Crystal, Symmetry, System, Functional, Remark, Result, expt.
GaB5P6, Cm, (001) in-plane biaxial strain of +0.75%, GGA-PBE, -, "energy relative to the unstrained cell 1.631 meV/atom; mean in-plane stress, positive in tension 2.741 GPa", -
NaZn2Ge2, I4/mmm, -, r²SCAN, -, density 5.276 g/cm³; mean distance to the nearest neighbour 2.640 Å; lattice constant a 4.193 Å; lattice constant c 10.70 Å; mean distance from the Na site to its 16 nearest neighbours 3.304 Å, -
HfTiMoN3, P3m1, -1.5% biaxial strain in the (11-20) plane, GGA-PBEsol, -, strain normal to the (11-20) plane 1.606 %, -
SnCdS2, -, "2D sheet, lattice fixed to that of SnCdSe2", vdW-DF-cx, -, electron effective mass 0.40 m_e, -
Al5GaP6, P31m, (0001) in-plane biaxial strain of -0.8%, PET-MAD-S 1.6 (machine-learned potential), -, "energy relative to the unstrained cell 1.607 meV/atom; mean in-plane stress, positive in tension -1.574 GPa", -
TiReS2Se2, P-6m2, (0001) in-plane biaxial strain of -0.75%, PBE+D3(BJ), -, lattice constant a 3.284 Å; lattice constant c 11.74 Å; density 6.905 g/cm³; mean distance to the nearest neighbour 2.469 Å; shortest distance from Re to its first shell of neighbours 2.518 Å; longest distance from Re to its first shell of neighbours 2.518 Å, -
Mo3Ni3Ge2Si, P-6, -, PET-OMat-S (machine-learned potential), without LO-TO splitting, highest zone-center phonon 378 cm-1, -
alpha-quartz SiO2, P3221, -, non-SCC DFTB (tight binding), without LO-TO splitting, highest zone-center phonon 1178 cm-1, "highest zone-centre phonon = 1157 cm⁻¹ (1.5 K, infrared reflectivity fit)"
Ga2PAs, R3m, lattice fixed to that of In2PAs, GGA-PBEsol, -, mean distance to the nearest neighbour 2.562 Å; mean distance from the Ga site to its 4 nearest neighbours 2.591 Å, -
InB5N6, P-6m2, -, PBE+D3(BJ), -, density 3.062 g/cm³; mean distance to the nearest neighbour 1.634 Å; lattice constant a 2.829 Å; lattice constant c 19.78 Å; mean distance from the In site to its 3 nearest neighbours 1.634 Å, -
La2ScAlO6, I4/m, (001) in-plane biaxial strain of +1%, r²SCAN, -, lattice constant a 5.579 Å; lattice constant c 7.835 Å; density 6.070 g/cm³; mean distance to the nearest neighbour 2.040 Å; shortest distance from La to its first shell of neighbours 2.493 Å; longest distance from La to its first shell of neighbours 2.791 Å, -
IrCo2, P3m1, -1% uniaxial deformation along [1-100], GGA-PBE, -, mean transverse strain 0.269 %, -
TaSnTe4, P2/m, -, rev-vdW-DF2, -, volume 32 Å³/atom, -
CdZnH2F2, Cmmm, -, GGA-PBEsol, -, longest distance from F to its first shell of neighbours 1.938 Å, -
zinc blende GeC, -, -, MACE-MPA-0 (machine-learned potential), -, energy relative to the P63mc structure -11.38 meV/atom, -
InAlPAs, Pmm2, (001) in-plane biaxial strain of -4.5%, GGA-PBEsol, -, longest distance from P to its first shell of neighbours 2.513 Å; strain normal to the (001) plane 4.710 %, -